{"compound": "NaCo4O8", "space_group": "R-3m, rhombohedral", "method": "r2SCAN", "atomic volume [Å³ per atom]": 11.6}
{"compound": "rock-salt LaO", "space_group": "Fm-3m", "method": "r2SCAN", "atomic volume [Å³ per atom]": 17.1}
{"compound": "Mg2Pd5Cu", "space_group": "Pbam, orthorhombic", "method": "r2SCAN", "atomic volume [Å³ per atom]": 14.8}
{"compound": "Ba2DySbO6", "space_group": "Fm-3m", "method": "r2SCAN", "atomic volume [Å³ per atom]": 15.0, "expt.": "volume = 14.98 Å³/atom (diffraction)"}
{"compound": "TaNbSe", "space_group": "P4/nmm, tetragonal", "method": "vdW-DF-cx", "atomic volume [Å³ per atom]": 18.3}
{"compound": "zircon-type NdCrO4", "method": "HSE06", "atomic volume [Å³ per atom]": 14.3, "expt.": "volume = 14.22 Å³/atom (diffraction)"}
{"compound": "PtSnO4", "space_group": "I41md", "method": "r2SCAN", "atomic volume [Å³ per atom]": 11.5}
{"compound": "Nd2ZnPtO6", "space_group": "P2_1/c, monoclinic", "method": "r2SCAN", "atomic volume [Å³ per atom]": 12.3}
{"compound": "chalcopyrite CuBS2", "method": "HSE06", "atomic volume [Å³ per atom]": 14.2}
{"compound": "SbTeSe4", "space_group": "P-1, triclinic", "method": "r2SCAN+rVV10", "atomic volume [Å³ per atom]": 28.7}
{"compound": "alpha-MnMoO4", "method": "r2SCAN+U+rVV10", "atomic volume [Å³ per atom]": 14.2, "expt.": "volume = 14.23 Å³/atom (diffraction)"}
{"compound": "PmBr3", "space_group": "P6_3/mmc, hexagonal", "method": "r2SCAN+rVV10", "atomic volume [Å³ per atom]": 38.7}